Within r²SCAN+DMFT at 600 K, Cu2VO5 (space group P21/c) (double counting: following, bands: r2scan, kelvin: 600) is found to have a spectral weight on magnetic ions normalised to the total at the poorer edge of the DMFT energy gap, assigned 0 if there is no gap or a broad band sets it of 0.00 %.
Within DFT (r2SCAN), the tetragonal Nb<sub>3</sub>Al<sub>2</sub> (101) surface (space group #127) is found to have a WF of 3.88 eV.
Within r²SCAN+rVV10, orthorhombic Rb<sub>2</sub>NaTaSe<sub>4</sub> (space group #70) is found to have a D<sub>calc</sub> of 4.15 g cm⁻³, an E<sub>hull</sub> (compound itself excluded from the hull) of 98 meV/atom and an atomisation energy per atom of 3.93 eV/atom.
the orthorhombic CaRh<sub>5</sub>P<sub>3</sub> (010) surface (space group #63) was studied in DFT (r2SCAN), where its WF equals 4.57 eV.
Within spin-polarised G₀W₀@HSE06, triclinic iron(II) titanate (space group #2) is found to have a height of the lowest empty d state above the conduction band bottom from one-shot GW on top of HSE06 of 0.00 eV.
Within DFT (r2SCAN), the cubic MnCu<sub>2</sub>Ag (331) surface (space group #225) is found to have a surface energy σ of 1.53 J/m².
brownmillerite Sr<sub>2</sub>In<sub>2</sub>O<sub>5</sub> (space group #46) was studied in DFT (r2SCAN), where its bulk elastic modulus equals 110 GPa.
Within DFT (r2SCAN), monoclinic Li<sub>2</sub>ZrS<sub>3</sub> (space group #12) is found to have a shear modulus of 33.6 GPa and a Young's modulus of 83 GPa.
tetragonal GeV<sub>2</sub>O<sub>6</sub> (space group #136) was studied in r²SCAN+U, where its maximum local moment m<sub>max</sub> equals 0.81 Bohr magnetons, its saturation magnetisation μ_0M_s equals 0.00 T and its magnetic energy difference ΔE = E<sub>other</sub> − E<sub>FM</sub> (lowest-energy other order) equals -9 meV per magnetic atom.
rhombohedral ordered CdTe<sub>0.8</sub>S<sub>0.2</sub> (space group #160) was studied in HSE06+D3, where its calculated E<sub>g</sub> (direct) equals 1.19 eV, its D<sub>calc</sub> equals 5.81 g cm⁻³ and its E<sub>hull</sub> (compound itself excluded from the hull) equals 32 meV/atom.
Within DFT (r2SCAN), orthorhombic LaCo<sub>2</sub>AsN (space group #63) is found to have an E<sub>f</sub> of -0.74 eV/atom.
tetragonal Au<sub>8</sub>Cd (space group #139) was studied in DFT (r2SCAN), where its shear modulus equals 19 GPa and its Young's modulus equals 53 GPa.
monoclinic Ti<sub>6</sub>In<sub>2</sub>O (space group #12) was studied in DFT (r2SCAN), where its bulk elastic modulus equals 118 GPa.
Within DFT (r2SCAN), orthorhombic Ti<sub>3</sub>MoB<sub>4</sub> (space group #38) is found to have an E<sub>f</sub> of -0.88 eV/atom.
Within diffusion Monte Carlo on cohesion (with LDA's fixed nodes, against r²SCAN+rVV10), monoclinic boron diselenide (space group #14) is found to have a ΔE<sub>coh</sub> (DMC − DFT) of -0.12 eV/atom.
the rhombohedral V<sub>3</sub>Ru<sub>4</sub>Si (10-11) surface (space group #166) was studied in DFT (r2SCAN), where its WF equals 4.32 eV.
TiV7 (space group R-3m) was studied in derived from PBEsol and from the RPA on formation and cohesion (on r²SCAN's orbitals), where its formation energy difference (RPA − DFT) equals 0.011 eV/atom.
V5Sb4 (space group I4/m) was studied in DFT (r2SCAN), where its shear modulus equals 39 GPa and its Young's modulus equals 98 GPa.
monoclinic BaP<sub>3</sub> (space group #14) was studied in DFT (r2SCAN), where its bulk elastic modulus equals 42 GPa.
tetragonal SrAuAl<sub>6</sub> (space group #123) was studied in OFR2, where its saturation magnetisation μ_0M_s equals 0.00 T and its abs(P(E<sub>F</sub>)) equals 0.00 %.
rhombohedral sodium lanthanum oxide (space group #166) was studied in hybrid DFT (HSE06), where its calculated E<sub>g</sub> (direct) equals 5.82 eV, its D<sub>calc</sub> equals 4.98 g cm⁻³ and its E<sub>hull</sub> (compound itself excluded from the hull) equals 53 meV/atom.
Within hybrid DFT (HSE06), monoclinic zinc diarsenide (space group #14) is found to have a calculated E<sub>g</sub> (direct) of 0.94 eV. Experiment gives it a band gap of 1.05 eV (monoclinic, exciton optical spectroscopy).
B3 beryllium telluride was studied in DFT (r2SCAN), where its calculated E<sub>g</sub> (direct) equals 4.04 eV. In the lab, it shows a smallest direct gap of 4.1 eV (zinc blende, 300 K, optical reflection).
orthorhombic La<sub>3</sub>Th<sub>3</sub>Si<sub>4</sub> (space group #38) was studied in DFT (r2SCAN), where its bulk elastic modulus equals 75 GPa.
Within DFT (r2SCAN), NaMgH3 (space group Pm-3m) is found to have a magnetization M of 0.00 μ_B/atom.
Within DFT (r2SCAN), tetragonal Y<sub>2</sub>FeAl<sub>4</sub>Ge<sub>2</sub> (space group #139) is found to have a bulk elastic modulus of 92 GPa.
monoclinic GdZrF<sub>7</sub> (space group #4) was studied in r²SCAN+rVV10 (remark: the magnetic order is undecided), where its magnetization M equals 0.00 μ_B/atom.
orthorhombic ordered ThAs<sub>0.2</sub>P<sub>0.8</sub> (space group #71) was studied in DFT (r2SCAN), where its shear modulus equals 56 GPa and its Young's modulus equals 144 GPa.
orthorhombic BaCu<sub>2</sub>Te<sub>2</sub> (space group #62) was studied in hybrid DFT (HSE06), where its calculated E<sub>g</sub> (direct) equals 1.23 eV and its calculated E<sub>g</sub> (with SOC) equals 1.05 eV.
orthorhombic SrO<sub>3</sub> (space group #41) was studied in DFT (r2SCAN), where its bulk elastic modulus equals 65 GPa.
Within DFT (r2SCAN), LiYRuH6 (space group F-43m) is found to have a shear modulus of 49 GPa and a Young's modulus of 119 GPa.
Within DFT (r2SCAN), olivine lithium magnesium phosphate is found to have a magnetization M of 0.00 μ_B/atom.